According to GGA-PBE, the (11-20) RuRh surface (No. 166) (8.1 Å thin film) has a surface energy of 2.7 J/m2.

According to HSE06@PBE, a sheet of Al2TeSe (R3m) (4 layers) has a theoretical smallest direct gap of 2.139 eV.

At the HSE06 level, YAl2N3 (No. 36) shows a theoretical smallest direct gap of 3.654 eV.

At the GGA-PBEsol level, Cu substituting for Zn (site 1 of 2) in MgZn2S3 (R3m) (1 in 8) (remark: doubtful) shows a net spin moment of the cell of 0.492 μB and a largest spin moment on one atom of 0.178 μB.

According to PET-MAD-S 1.6 (machine-learned potential), NbSSe (R3m) (remark: doubtful: it includes the strain energy of another functional's geometry) has a formation energy of -1.1 eV/atom.

At the r²SCAN level, a neutral In vacancy (next to 1 As and 3 Sb) in In3Ga2As3Sb2 (Cm) (30-atom cell) (remark: doubtful) shows a net spin moment of the cell of 1.039 μB.

At the LDA level, ordered W0.5Mo0.5N (No. 156) shows a formation energy of -0.7 eV/atom.

According to HSE06@PBE, the (11-20) ordered MgS0.5Se0.5 surface (No. 156) (12.5 Å thin film) has a theoretical smallest direct gap of 3.896 eV.

At the PET-OMat-S (machine-learned potential) level, nitrogen incorporated on the carbon sublattice (site 1 of 2) in TaC (No. 186) (on 1 of 16 sublattice sites) shows a substitution energy of -1.6 eV.

According to GGA-PBEsol, B substituting for N in Sr2N (R-3m) (8.33% B) has a density of states within about 0.4 eV of the Fermi level of 0.454 states/eV per atom.

At the PET-OMat-S (machine-learned potential) level, the (110) α-WSi2 surface (11.3 Å thin film) shows a surface energy of 2.0 J/m2.

At the GGA-PBE level, a neutral O vacancy (site 2 of 4) in Ba2LaCu3O7 (Pmmm) (26-atom cell, from the pure elements) shows a formation energy of 0.8 eV.

At the GGA-PBEsol level, B4 MgSe shows a highest zone-centre vibration of the computed cell of 289.2 cm⁻¹.

As measured, BaSi2 (P6/mmm) has a volume of 26.87 Å³/atom (diffraction). At the PET-OMAD-S (machine-learned potential) level, BaSi2 (P6/mmm) shows a volume of 24 Å³/atom.

As measured, GeSe (Pnma) has a smallest direct gap of 1.21 eV (orthorhombic layered, 300 K, photoreflectance). At the PBE0@PBE level, alpha-GeSe shows a theoretical smallest direct gap of 2.051 eV.

According to HSE06, the (010) SnGeSb2Te5 surface (No. 8) (12.2 Å thin film) has a theoretical smallest direct gap of 0.985 eV.

According to LDA, the (100) Al3P2As surface (No. 31) (3.9 Å thin film) has a surface energy of 0.9 J/m2.

According to GGA-PBEsol, the (110) PdNiSi2 surface (No. 25) (6.8 Å thin film) has a surface energy of 1.1 J/m2.

According to r²SCAN, YNbSi4 (No. 38) has a density of states within about 0.4 eV of the Fermi level of 0.225 states/eV per atom.

At the GGA-PBEsol level, LuNi2B2C (I4/mmm) (remark: doubtful: it includes the strain energy of another functional's geometry) shows a formation energy of -0.5 eV/atom.

Experiment gives Bi2Te2Se (R-3m) a band gap of 0.3 eV (n-type). According to PBE+D3, a sheet of Bi2Te2Se (R3m) (2 layers) has a theoretical band gap of 0.6 eV.

At the PBE0 level, a neutral B interstitial in Cr2S3 (R-3) (30-atom cell) (remark: doubtful) shows a net spin moment of the cell of 1 μB.

At the SevenNet-l3i5 (machine-learned potential) level, MgZnCl4 (Pc) shows a formation energy of -1.5 eV/atom.

At the GGA-PBEsol level, a neutral missing gallium atom in ordered Ga0.5Al0.5Sb0.25P0.25As0.5 (No. 42) (32-atom supercell, elemental reference states) shows a formation energy of 3.1 eV.

Measurements on bulk Cr (Im-3m) find a band gap of 0 eV (a metal, no gap). At the r²SCAN level, the (111) α-Cr surface (8.9 Å thin film) shows a theoretical band gap of 0.0 eV.

According to GGA-PBE, Al2Ga2P3As (Amm2) (remark: doubtful) has an electron effective mass of 0.18 m_e.

At the GGA-PBE level, the (11-20) CoPtSi4 surface (No. 166) (5.8 Å thin film) (remark: doubtful: it includes the strain energy of another functional's geometry) shows a surface energy of 1.4 J/m2.

According to HSE06@PBE, InAlS3 (No. 161) has a theoretical band gap of 2.6 eV.

According to HSE06, a neutral missing selenium atom in a sheet of TiSSe (supercell of 36 atoms) has a net spin moment of the cell of 1.996 μB and a largest spin moment on one atom of 0.339 μB.

According to GGA-PBEsol, neutral lithium in an interstitial position in antifluorite Na2Te (supercell of 24 atoms) has a largest shift of a host atom of 2.923 Å.

At the rigid-ion Morse (force field) level, ilmenite-type ZnGeO3 (R-3) shows a volume of 10 Å³/atom.

In experiments on Ni (Fm-3m), the mean surface energy is 1.9 J/m² (at high temperature, weighted wire creep). At the SevenNet-0 (machine-learned potential) level, the (001) surface of Ni (Fm-3m) (19.3 Å film) shows a surface energy of 1.9 J/m2.